PET-OMat-S (machine-learned potential) predicts that ordered Ta2.75Nb0.25Cr (Pm-3m) (+2% uniaxial strain along [111]) has an energy relative to the unstrained cell of 1.513 meV/atom and a uniaxial stress, positive in tension of 1.466 GPa.

optB88-vdW gives VAg2 (Immm) (remark: not the ground state; doubtful) a density of states within about 0.2 eV of the Fermi level of 1.160 states/eV per atom and a mean Fermi velocity of 2.011 10⁵ m/s.

DFT-PBEsol predicts that AlBiO3 (C2/m) has a shear modulus (Hill average) of 38.32 GPa, a Young's modulus (Hill average) of 102.8 GPa, a Poisson's ratio (Hill average) of 0.342, a longitudinal speed of sound in a polycrystal of 4.519 km/s and a transverse speed of sound in a polycrystal of 2.215 km/s.

DFT-r2SCAN predicts that Fe2Pt5Zn (I4/mmm) (spins alternating (100) planes) has a density of states within about 0.4 eV of the Fermi level of 0.552 states/eV per atom, a largest spin moment on one atom of 3.385 μB and an energy relative to the ferromagnetic start of 50.97 meV per Fe atom.

SCAN gives CaSbAsO6 (P312) a mean electron effective mass of 0.42 electron masses.

DFT-HSE06 predicts that Ir7Ni2 (P-31m) has a formation energy of 0.1 eV per atom.

PET-OMAD-S (machine-learned potential) gives Cu2CdSnSe3Te (Aem2) a transverse speed of sound in a polycrystal of 1.777 km/s and an elastic Debye temperature of 202.7 K.

HSE06+D3 predicts that ordered Ta0.5Nb0.5I3Br (C2) (-0.75% uniaxial strain along [010]) has a volume of 36 Å³ per atom.

DFT-r2SCAN predicts that SiCoGe (Pnma) (+2% uniaxial strain along [010]) has a volume of 14 Å³ per atom.

HSEsol predicts that Pt3Al (Pm-3m) (+1% biaxial strain in the (111) plane) has a calculated band gap of 0.0 eV.

DFT (LDA) predicts that Cs3RbOI2 (Immm) has a formation energy of -1.6 eV per atom.

DFT-HSE06 gives K2SnAs2 (Ibam) a mean electron effective mass of 0.18 electron masses.

PBEsol+DMFT gives BaV5O8 (P4/m) (on the lattice of BaNb5O8) a largest lasting moment of a d shell in the paramagnet of 0.495 μB, a largest instantaneous moment of a d shell of 1.753 μB and a mass enhancement of the quasiparticles of 1.659.

MS0 gives α-CW2 (P-3m1) a density of states within about 0.2 eV of the Fermi level of 0.448 states/eV per atom and a mean Fermi velocity of 7.161 10⁵ m/s.

DFT-HSE06 gives Cu2HfSSe2 (C2/m) (-1.2% uniaxial strain along [010]) (remark: doubtful: the k-points may have missed a band edge, or a crossing of bands) a calculated band gap of 1.5 eV.

r²SCAN+SOC predicts that Al3B3Sb4As2 (P3m1) (-0.8% biaxial strain in the (0001) plane) has a calculated band gap of 0.0 eV.

DFT-r2SCAN gives D022 CrNi3 a net magnetic moment of 0.1 μB per atom.

r²SCAN+D3(BJ) predicts that AuSnBi (R-3m) has a density of states within about 0.2 eV of the Fermi level of 0.440 states/eV per atom.

DFT-r2SCAN predicts that Ga2Si2O7 (C2/m) (-2.4% uniaxial strain along [001]) has a lattice constant a of 6.277 Å, a lattice constant b of 8.187 Å, a lattice constant c of 4.556 Å, a density of 4.502 g/cm³, a mean distance to the nearest neighbour of 1.673 Å and a shortest distance from Si to its first shell of neighbours of 1.584 Å.

DFT-HSE06 predicts that ordered Ba1.5Ca0.5SnO4 (P-3m1) has a calculated smallest direct gap of 4.590 eV.

HSE06+D3 gives C8H10N14O4 (P-1) (-2% biaxial strain in the (001) plane) a lattice constant a of 5.265 Å, a lattice constant b of 6.723 Å, a lattice constant c of 10.63 Å, a density of 1.744 g/cm³, a mean distance to the nearest neighbour of 1.176 Å and a shortest distance from H to its first shell of neighbours of 1.015 Å.

RS-DDH gives Mg2ZnSe2Te (I-4m2) (+3.38% shear strain between [100] and [001]) (remark: doubtful: differences from other cells or methods may come from unequal k-meshes, smearings or other settings) a calculated smallest direct gap of 2.784 eV.

DFT-PBEsol predicts that Fe4Rh (I4/m) has a density of 9.178 g/cm³, a mean distance to the nearest neighbour of 2.464 Å, a lattice constant a of 6.431 Å, a lattice constant c of 2.855 Å and a mean distance from the Rh site to its 14 nearest neighbours of 2.663 Å.

PBE0-1/3 predicts that Na2Mo2O7 (P-1) has a bulk modulus of 44 GPa.

MACE-MPA-0 (machine-learned potential) predicts that Mg7S5SeTe (R3m) has a bulk modulus of 66 GPa.

DFT-PBEsol predicts that K2CdGeO4 (I-4) has a static dielectric constant of 13.

DFT (LDA) gives PtGe3Ni2Si3 (Amm2) (at 16 GPa) (remark: doubtful) a density of states within about 0.2 eV of the Fermi level of 0.366 states/eV per atom.

rev-vdW-DF2 gives SiSb4Se7 (P-3m1) a formation energy of -0.2 eV per atom.

DFT-PBEsol predicts that a two-dimensional structure of AgSbGa2S5 (+2% biaxial strain in its plane) has a mean in-plane stress, positive in tension of 2.337 N/m.

As measured, NbCo2Al (Fm-3m) at ambient pressure has an ordered moment of 0.67 μB (for Co). DFT-r2SCAN predicts that Heusler NbCo2Al (Fm-3m) (at 8 GPa) has a density of states within about 0.2 eV of the Fermi level of 0.209 states/eV per atom, a mean Fermi velocity of 4.612 10⁵ m/s, a spin polarisation near the Fermi level of 99.96 % and a largest spin moment on one atom of 1.160 μB.

DFT-PBEsol predicts that ordered In0.5Ga0.25Al0.25P (R3m) has a volume of 23 Å³ per atom.

DFT-r2SCAN predicts that Co4VGe (Pmc21) (remark: doubtful: the cells may differ in a second way, such as a distortion that only some of them made, so their differences needn't come from the stated change) has a largest spin moment on one atom of 1.181 μB.